Mo<sub>5</sub>W<sub>2</sub> in C2/m | r2SCAN | lattice constant a 9.496 Å | unit cell dimension b 4.462 Å | unit-cell edge length c 5.239 Å | density 12.74 g/cc | average distance from each atom to its closest neighbor 2.732 Å | β (conventional cell) 95.70 deg
P-AlCTi<sub>3</sub> | PBEsol | lattice constant a 4.141 Å | density 4.269 g/cc | average distance from each atom to its closest neighbor 2.242 Å | shortest C nearest-neighbour distance 2.071 Å | distance from carbon to the furthest atom in its first coordination sphere 2.071 Å; vs experiment: a = 4.156 Å (powder)
ordered SnS<sub>1.25</sub>Se<sub>0.75</sub> in Cm, biaxial ε<sub>∥</sub> = -0.5%, (001) plane | PBEsol | lattice constant a 12.70 Å | unit cell dimension b 7.514 Å | unit-cell edge length c 7.374 Å | density 4.990 g/cc | average distance from each atom to its closest neighbor 2.606 Å | shortest Sn nearest-neighbour distance 2.573 Å
ordered ScIn<sub>0.5</sub>Ga<sub>0.5</sub>O<sub>3</sub> in P-3m1, under uniaxial strain of -1.5% in the [0001] direction | PBE | lattice constant a 3.412 Å | unit-cell edge length c 12.40 Å | density 4.920 g/cc | average distance from each atom to its closest neighbor 2.078 Å | shortest In nearest-neighbour distance 2.233 Å | distance from indium to the furthest atom in its first coordination sphere 2.233 Å
AgGe<sub>2</sub>Y<sub>2</sub> in P4/mbm | PBE | lattice constant a 7.150 Å | unit-cell edge length c 4.275 Å | density 6.548 g/cc | average distance from each atom to its closest neighbor 2.761 Å | shortest Ag nearest-neighbour distance 2.818 Å | distance from silver to the furthest atom in its first coordination sphere 2.818 Å
Co<sub>3</sub>Si<sub>5</sub>Zn in P3m1 | PBE | lattice constant a 3.787 Å | unit-cell edge length c 9.585 Å | density 5.336 g/cc | average distance from each atom to its closest neighbor 2.314 Å | shortest Zn nearest-neighbour distance 2.398 Å | distance from zinc to the furthest atom in its first coordination sphere 2.834 Å
ordered Zr<sub>0.5</sub>Ti<sub>0.5</sub>O<sub>2</sub> in P2<sub>1</sub>, under uniaxial strain of -1.5% in the [010] direction | LDA | lattice constant a 4.943 Å | unit cell dimension b 4.955 Å | unit-cell edge length c 5.104 Å | density 5.469 g/cc | average distance from each atom to its closest neighbor 1.969 Å | shortest Zr nearest-neighbour distance 2.022 Å; vs experiment: unstrained Zr0.5Ti0.5O2 (orthorhombic, Pbcn): density = 5.06 g/cm³
AsGaIn<sub>2</sub>Sb<sub>2</sub> in P3m1, external pressure of 6 GPa | PBE | lattice constant a 4.329 Å | unit-cell edge length c 10.63 Å | density 5.947 g/cc | average distance from each atom to its closest neighbor 2.600 Å | shortest Ga nearest-neighbour distance 2.592 Å | distance from gallium to the furthest atom in its first coordination sphere 2.628 Å
C<sub>2</sub>Mn<sub>5</sub>ScSn<sub>2</sub> in I4/mmm | PBE | lattice constant a 5.704 Å | unit-cell edge length c 8.600 Å | density 6.896 g/cc | average distance from each atom to its closest neighbor 2.212 Å
ZrTaCu2 in P4mm, at 6 GPa | PBEsol | lattice constant a 4.395 Å | unit-cell edge length c 9.375 Å | density 10.98 g/cc | average distance from each atom to its closest neighbor 2.660 Å | shortest Zr nearest-neighbour distance 2.681 Å | distance from zirconium to the furthest atom in its first coordination sphere 3.239 Å
CN<sub>4</sub>Nb<sub>3</sub>Zr<sub>2</sub> in Immm | PBE | lattice constant a 3.190 Å | unit cell dimension b 4.480 Å | unit-cell edge length c 16.03 Å | density 7.672 g/cc | average distance from each atom to its closest neighbor 2.225 Å | shortest Zr nearest-neighbour distance 2.240 Å
ε-iron, external pressure of 6 GPa | PBEsol | lattice constant a 2.412 Å | unit-cell edge length c 3.821 Å | density 9.632 g/cc | average distance from each atom to its closest neighbor 2.364 Å | average Fe-site bond length (12 nearest neighbors) 2.388 Å; vs experiment: Fe (Im-3m) at ambient pressure: density = 7870 kg/m³ (at STP)
CuO<sub>2</sub>Sn, two-dimensional (2D) nanosheet | PBEsol | lattice constant a 3.782 Å | average distance from each atom to its closest neighbor 1.999 Å | thickness t measured between outermost atomic centres 1.523 Å | shortest O nearest-neighbour distance 1.920 Å | distance from oxygen to the furthest atom in its first coordination sphere 1.920 Å
B<sub>2</sub>CoFe in P2<sub>1</sub>/m, biaxial ε<sub>∥</sub> = -1.6%, (001) plane | PBE | lattice constant a 3.896 Å | unit cell dimension b 2.961 Å | unit-cell edge length c 5.372 Å | density 7.310 g/cc | average distance from each atom to its closest neighbor 1.944 Å | shortest B nearest-neighbour distance 1.787 Å
Al<sub>3</sub>C<sub>5</sub>Zr<sub>3</sub> in P6<sub>3</sub>/mmc | PBE | lattice constant a 3.356 Å | unit-cell edge length c 27.69 Å | density 5.098 g/cc | average distance from each atom to its closest neighbor 2.150 Å; vs experiment: a = 3.347, c = 27.642 Å (powder, X-ray diffraction), density = 5.02 g/cm³ (ceramic)
C<sub>3</sub>HfMoTa in P-3m1, external pressure of 15 GPa | r2SCAN | lattice constant a 3.131 Å | unit-cell edge length c 15.26 Å | density 12.60 g/cc | average distance from each atom to its closest neighbor 2.193 Å | shortest C nearest-neighbour distance 2.148 Å | distance from carbon to the furthest atom in its first coordination sphere 2.273 Å